Calculations on CdCu5O6 (Cm) with MACE-MPA-0 (machine-learned potential) yield a Hill shear modulus of 15.70 GPa and a Hill Young's modulus EH of 44.74 GPa.

With MACE-MPA-0 (machine-learned potential), we obtain for cubic Laves phase HfW2 (remark: without LO-TO splitting) a top zone-centre optical mode of 216 cm⁻¹.

Calculations on RhCo11 (Pmm2) (20 GPa) with SCAN yield a N(E) within ~0.4 eV of EF of 0.750 states/eV per atom, a near-EF spin polarization of -59.21 % and a maximum local spin moment of 1.794 μB.

Calculations on PtHgIn (P3m1) (-1.2% biaxial strain in the (0001) plane) with r²SCAN yield a N(E) within ~0.2 eV of EF of 0.372 states/eV per atom, an E(ε) − E(0) of 2.101 meV atom⁻¹ and a mean in-plane stress (negative in compression) of -1.390 GPa.

Calculations on Si4GeC3 (P-43m) ([111] axis strained uniaxially by +1%) with r²SCAN (remark: doubtful) yield a N(E) within ~0.2 eV of EF of 0.083 states/eV per atom.

Experiment gives unstrained Fe (Im-3m) a volume of 11.77 Å³/atom (300 K, diffraction). With PET-OMat-S (machine-learned potential), we obtain for bcc elemental iron ([110] axis strained uniaxially by +0.75%) a V/N of 11.4 Å3/atom.

Calculations on an isolated sheet of Nb2CO2 (in-plane strain: -2%, biaxial) with PBE yield a work function Φ of 5.86 eV.

Calculations on PdNi7Si8 (Cm) (-2% isotropic strain within the (001) plane) with MACE-MPA-0 (machine-learned potential) yield a V/N of 12.2 Å3/atom.

Calculations on a sheet of WMoO6 with PBE (remark: doubtful) yield a CBM depth below vacuum of 8.55 eV.

Calculations on an isolated sheet of titanium(IV) selenide (in-plane strain: -3%, biaxial) with r²SCAN yield a N(E) within ~0.2 eV of EF of 0.259 states/eV per atom, an E(ε) − E(0) of 21.60 meV atom⁻¹ and an average in-plane stress σ2D (+ tensile, − compressive) of -2.854 N/m.

Calculations on MnFeBr6 (R3) (+2.4% biaxial strain in the (0001) plane) with rev-vdW-DF2 yield an a of 6.531 Å, a lattice parameter c of 17.78 Å, a theoretical density of 4.477 g/cm3, an average nearest-neighbor distance of 2.514 Å, a distance from bromine to the closest atom in its first coordination shell of 2.506 Å and a longest Br–neighbour distance in the first coordination sphere of 2.571 Å.

With PBEsol, we obtain for Pb6S5Se (C2/m) (+3% isotropic strain within the (100) plane) a V/N of 27.1 Å3/atom.

Calculations on rutile iridium dioxide (+0.75% isotropic strain within the (001) plane) with MACE-MPA-0 (machine-learned potential) yield a lowest optical phonon frequency at Γ (imaginary shown as negative) of 133.0 cm⁻¹.

In experiments on BaS (Fm-3m), the volume is 32.58 Å³/atom (diffraction). With PET-MAD-S 1.6+D3(BJ) (machine-learned potential), we obtain for BaS (P63/mmc) (started as wurtzite) a V/N of 39.1 Å3/atom.

With PET-OMAD-S (machine-learned potential), we obtain for Ga5BN4P2 (P3m1) a C44 of 69.51 GPa, a Poisson's ratio νH in the Hill approximation of 0.270, a theoretical Vickers hardness (Hv, empirical model) of 11.97 GPa, a polycrystalline P-wave velocity of 6.959 km s⁻¹, an aggregate shear-wave velocity VS of 3.904 km s⁻¹ and an elastic Debye temperature θD of 554.4 K.

With PBE, we obtain for Hf2SnO6 (P-3m1) a computed electronic band gap of 2.70 eV.